Calculated properties

crystal; symmetry; system; method; remark; result; experiment
orthorhombic Mg5ZnSe6; Cmmm, orthorhombic; -; PBEsol; -; calculated minimum direct band gap 0.791 eV; -
orthorhombic B2NP; Pmm2, orthorhombic; -; HSE06; -; calculated electronic band gap 1.05 eV; -
tetragonal LiBrF; I4/mmm, tetragonal; -; LDA; -; enthalpy of formation -1.92 eV/atom; -
zinc-blende InP; F-43m, cubic; +3.6% shear deformation between [110] and [001]; r2SCAN; -; calculated electronic band gap 0.89 eV; unstrained InP (F-43m): band gap 1.35 eV (300 K)
lonsdaleite (C); P63/mmc; -; SCAN; -; calculated minimum direct band gap 5.486 eV; C (Fd-3m): smallest direct gap 7.3 eV (ultraviolet reflectance with Kramers-Kronig analysis)
tetragonal ordered TiGa0.5Al0.5; P4/mmm, tetragonal; biaxially strained by +2.25% in the (001) plane, cell otherwise fixed; PBEsol; -; "density of electronic states g(E) within roughly 0.2 eV on either side of the Fermi level 0.835 states/eV per atom; elastic strain energy 12.74 meV/atom; mean in-plane stress (negative in compression) 5.727 GPa"; -
Ti2VSnSe8; P-3m1; -3.6% biaxial strain in the (0001) plane; LDA (VWN); -; "density of electronic states g(E) within roughly 0.4 eV on either side of the Fermi level 0.448 states/eV per atom; electron spin polarization in an energy window around EF 6.70 %; maximum spin magnetic moment on a single atom 0.582 μB"; -
trigonal ordered Hg0.5Zn0.5Se0.5Te0.5; P3m1, trigonal; biaxially strained by +3% in the (11-20) plane, cell otherwise fixed; Stillinger-Weber (force field); without LO-TO splitting; highest Γ-point phonon frequency 277 cm^-1; -
CuAu-ordered GaAlAs2; P-4m2; +2% uniaxial strain along [001], other dimensions held; LDA; without LO-TO splitting; highest Γ-point phonon frequency 367 cm^-1; -
CrFe2B3; Amm2; -; MACE-MPA-0 (machine-learned potential); -; lowest Γ-point phonon frequency excluding acoustic modes (imaginary reported as negative) 156.3 cm^-1; -
trigonal ordered In0.5Ga0.5N; P3m1, trigonal; -; GLLB-SC; -; calculated electronic band gap 1.06 eV; In0.5Ga0.5N (alloy, wurtzite, P63mc): band gap 1.75 eV (film, 295 K, optical absorption)
CsAsI4; Cmmm; on the lattice of CsScI4; r2SCAN; -; "mean nearest-neighbour (NN) spacing 3.023 angstrom; mean distance between the arsenic site and the 6 closest atoms 2.907 angstrom"; -